DFT results

As measured, unstrained CdTe (F-43m) has a volume of 34.01 Å³/atom (diffraction). Within PBE+D3(BJ), cinnabar-type CdTe in P3121 (+0.75% biaxial strain in the (0001) plane) is found to have a mean atomic volume of 30.6 Å3/atom.
Ge3Si in P3m1 was studied in LDA, where its mean atomic volume equals 21.2 Å3/atom.
Within RPBE, NbHfN2 in P4/mmm, tetragonal is found to have a mean atomic volume of 11.5 Å3/atom.
Within PBE+U, Ga2Fe6Eu3 in Im-3m, cubic is found to have a mean atomic volume of 17.4 Å3/atom.
Within PET-OMat-S+D3(BJ) (machine-learned potential), WSSe in P-3m1 is found to have a mean atomic volume of 18.8 Å3/atom.
Experimentally, GaAs (F-43m) has a volume of 22.59 Å³/atom (diffraction). wurtzite GaAs in P63mc was studied in MACE-MPA-0 (machine-learned potential), where its mean atomic volume equals 23.7 Å3/atom.
Within PW91, V6PN2 in P312, trigonal is found to have a mean atomic volume of 11.9 Å3/atom.
Sn2PbBaO6 in Amm2, orthorhombic was studied in PET-OMat-S (machine-learned potential), where its mean atomic volume equals 14.5 Å3/atom.
Measurements on CaS (Fm-3m) at ambient pressure find a volume of 23.03 Å³/atom (diffraction). Within SevenNet-0 (machine-learned potential), B1 calcium sulfide (at 0.5 gigapascals) is found to have a mean atomic volume of 23.1 Å3/atom.
Within GGA-PBEsol, SnHfPb2O6 in P4/mmm, tetragonal (at 8 gigapascals) is found to have a mean atomic volume of 13.1 Å3/atom.
Within GGA-PBEsol, ZrMoN2 in P-6 is found to have a mean atomic volume of 11.4 Å3/atom.
In the lab, unstrained Sn4As3 (R-3m) shows a volume of 24.76 Å³/atom (diffraction). Within PET-MAD-S 1.6 (machine-learned potential), Sn4As3 in R-3m, rhombohedral (under uniaxial strain of +3.6% in the [1-100] direction) is found to have a mean atomic volume of 25.9 Å3/atom.
niobium diphosphide (NbP2) in C2/m, monoclinic was studied in SevenNet-0 (machine-learned potential) (remark: doubtful: it relaxed to a cell whose proportions differ from the given one's by over 8%), where its mean atomic volume equals 16.2 Å3/atom.
Pb2ZrSnO6 in R3m (at 5 GPa) was studied in LDA, where its mean atomic volume equals 13.4 Å3/atom.
Within LDA, wurtzite SiGe in P63mc (at 2 GPa) is found to have a mean atomic volume of 20.5 Å3/atom.
When unstrained Nb2SrLi2O7 (I4/mmm) is measured, the volume is 11.76 Å³/atom (diffraction). Within SevenNet-l3i5 (machine-learned potential), Nb2SrLi2O7 in I4/mmm, tetragonal (under uniaxial strain of +1.5% in the [001] direction) is found to have a mean atomic volume of 12.5 Å3/atom.
Within GGA-PBEsol, Ge5S2Se3 in Immm (at 1 GPa) is found to have a mean atomic volume of 20.2 Å3/atom.
Within PET-MAD-S 1.6 (machine-learned potential), ordered Cd0.5Hg0.5S in P-4m2, tetragonal is found to have a mean atomic volume of 25.8 Å3/atom.
Measurements on GaN (P63mc) at ambient pressure find a volume of 11.52 Å³/atom (diffraction). Within r2SCAN+D3(BJ), zinc-blende gallium nitride (at 4 gigapascals) is found to have a mean atomic volume of 11.4 Å3/atom.
CoHg2MgO4 in Cm, monoclinic was studied in SevenNet-l3i5 (machine-learned potential), where its mean atomic volume equals 15.0 Å3/atom.
Measurements on NbO2 (I41/a) at ambient pressure find a volume of 11.68 Å³/atom (diffraction). rutile NbO2 in P42/mnm (at 2 GPa) was studied in r²SCAN, where its mean atomic volume equals 11.7 Å3/atom.
BaCaTi2O6 in P4/mmm (P4/mmm order with 67% unlike pairs) was studied in rigid-ion Morse (force field), where its mean atomic volume equals 12.1 Å3/atom.
When unstrained Pb3O4 (P42/mbc) is measured, the volume is 18.20 Å³/atom (293 K, diffraction). red lead (Pb3O4) (under uniaxial strain of -2% in the [100] direction) was studied in GGA-PBEsol, where its mean atomic volume equals 18.5 Å3/atom.
In3P2Sb in P3m1, trigonal was studied in SevenNet-0 (machine-learned potential), where its mean atomic volume equals 29.6 Å3/atom.